Cr5Te8 (space group C2/m, No. 12), biaxially strained by -1% in the (001) plane by LDA => distance from chromium to the furthest atom in its first coordination sphere 2.721 Å, strain along the (001) plane normal 0.746 %
ZnGeAs2 (space group R3m) by PBE => volume per atom 24 Å³/atom [measured: ZnGeAs2 (I-42d): volume = 22.40 Å³/atom (diffraction)]
ordered In0.5Ga0.5P0.5As0.5 (space group R3m, No. 160) by LDA => lowest Γ-point phonon frequency excluding acoustic modes (imaginary reported as negative) 54.69 cm⁻¹
t-zirconium oxide, -1.5% uniaxial deformation along [001] by GW (G0W0@PBE) => calculated minimum direct energy gap 5.476 eV [measured: ZrO2 (tetragonal, P42/nmc): smallest direct gap = 5.87 eV (film, nanostructure, 5 nm layers in Al2O3 nanolaminate, Al2O3 absorption subtracted, optical transmission and reflection)]
L12 Cu3Au (space group Pm-3m, No. 221) by PBEsol => volume per atom 13 Å³/atom [measured: volume = 13.08 Å³/atom (diffraction)]
cubic barium titanium oxide, biaxially strained by -1.5% in the (110) plane by PBEsol => density 6.314 g/cm³, average nearest-neighbour interatomic distance 2.128 Å, minimum distance from Ti to its nearest neighbors 1.956 Å, distance from titanium to the furthest atom in its first coordination sphere 1.980 Å, strain along the (110) plane normal 0.897 % [measured: unstrained BaTiO3 (cubic perovskite, Pm-3m): density = 6 g/cm³ (approximate)]
ordered CdS0.6Te0.4 (space group I-4m2, No. 119) by PBEsol => calculated minimum direct energy gap 0.319 eV
ordered Hf0.25Ti0.75O2 (space group P-4m2, No. 115) by PBEsol => calculated minimum direct energy gap 2.328 eV
AuBNI (space group P3m1, No. 156) by rev-vdW-DF2 => density of states within about 0.2 eV of the Fermi energy 0.260 states/eV per atom, mean carrier speed at the Fermi energy 2.299 10⁵ m/s
wurtzite aluminium arsenide (space group P6_3mc, No. 186) by PBEsol+D3(BJ) => elastic-constant Debye temperature T_D 372.0 K [measured: AlAs (F-43m): Debye temperature = 416 K (single crystal)]
ordered Sn0.75Si0.25O2 (space group P2/m, No. 10), under 10 GPa pressure by PBE0@PBE => calculated energy band gap 4.5 eV
wurtzite zinc(II) oxide (space group P6_3mc, No. 186), biaxially strained by +3% in the (0001) plane by WC => volume per atom 12 Å³/atom [measured: unstrained ZnO (P63mc): volume = 11.90 Å³/atom (293 K, diffraction)]